formula; space group; case; method; remark; result; expt.
rhombohedral nickel carbide (Ni3C); R-3c; -; PBEsol; -; heat of formation 0.0 eV per atom; Ni3C (hexagonal, R-3c): formation enthalpy 36 kJ/mol (298 K)
trigonal Na2ThSb2; P-3m1; strained +1.5% in shear between [1-100] and [11-20]; HSE06; -; theoretical energy band gap 1.2 eV; -
VMnPd6; P4/mmm; at 10 GPa; OFR2; -; mean atomic volume 14 Å^3/atom; -
tetragonal MnCoIn; I4mm; -; HISS; -; theoretical energy band gap 0.0 eV; -
monoclinic Sr4CrFeO6; C2/m; +0.8% uniaxial strain parallel to [001]; LDA; -; net magnetic moment μ 0.0 μB per atom; -
hexagonal K6AsBi; P-6m2; (10-10) biaxial strain, ε = -1%; SCAN+rVV10; -; theoretical energy band gap 0.4 eV; -
tetragonal Cr2FeNi3; P4/mmm; -; HSE06; doubtful: it includes the strain energy of another functional's geometry; heat of formation 0.4 eV per atom; -
tetragonal K2WCl4I2; I4/mmm; -; PBEsol; -; heat of formation -1.2 eV per atom; -
rhombohedral MgSnCl6; R-3; -; r2SCAN; -; heat of formation -1.4 eV per atom; -
triclinic iodine trichloride (ICl3); P-1; at a pressure of 0.5 GPa; rev-vdW-DF2; -; mean atomic volume 29 Å^3/atom; ICl3 (P-1) at ambient pressure: volume 30.47 Å³/atom (diffraction)
trigonal Ag2SrO2; P-3m1; keeping the Na2SrO2 lattice; WC; -; DOS within ~0.2 eV of EF 0.368 states/eV per atom; -
orthorhombic YMnGe2; Cmcm; -; MACE-MPA-0 (machine-learned potential); "not the ground state; without LO-TO splitting"; highest-frequency Γ mode without LO–TO splitting 259 cm-1; -
orthorhombic NaLi3ZrSe2S2; Cmm2; -; r2SCAN; -; mean atomic volume 26 Å^3/atom; -
chalcopyrite CdSnP2; I-42d; -; SevenNet-l3i5 (machine-learned potential); -; mean atomic volume 26 Å^3/atom; -
orthorhombic MoNi3; Pmmn; (010) biaxial strain, ε = -1.2%; HSE06; -; mean atomic volume 11 Å^3/atom; unstrained MoNi3 (Pmmn): volume 11.90 Å³/atom (diffraction)
trigonal RbNiO6I; P312; at a pressure of 3 GPa; PBEsol+U; doubtful; directionally averaged hole effective mass (harmonic mean) 4.137 m_0; -
brownmillerite Sr2Fe2O5; Pbcm; -; PBEsol; -; net magnetic moment μ 0.9 μB per atom; -
FePd8; I4/mmm; -; SevenNet-l3i5 (machine-learned potential); -; heat of formation 0.0 eV per atom; -
monoclinic Pb3Hg2ZnTe6; Cm; -; PBEsol; -; directionally averaged hole effective mass (harmonic mean) 0.574 m_0; -
orthorhombic B5P2AsSb2; Imm2; -; PET-OMAD-S (machine-learned potential); -; mean atomic volume 14 Å^3/atom; -
monoclinic Ga4AlBN4Sb2; Cm; -; HSE06; -; DOS within ~0.4 eV of EF 0.109 states/eV per atom; -
triclinic Fe4Co6MnPd5; P-1; -; BEEF-vdW; -; net magnetic moment μ 1.6 μB per atom; -
monoclinic Sr2W2N5; C2/m; -; PBEsol; -; "a-axis lattice constant 11.81 Å; unit-cell parameter b 3.867 Å; cell length c 6.172 Å; density 7.344 g cm⁻³; average nearest-neighbor distance 2.017 Å; ∠(a, c) of the conventional cell 100.6 degrees"; -
monoclinic Al2F3; C2/m; -; HSE06; doubtful: it includes the strain energy of another functional's geometry; heat of formation -2.6 eV per atom; -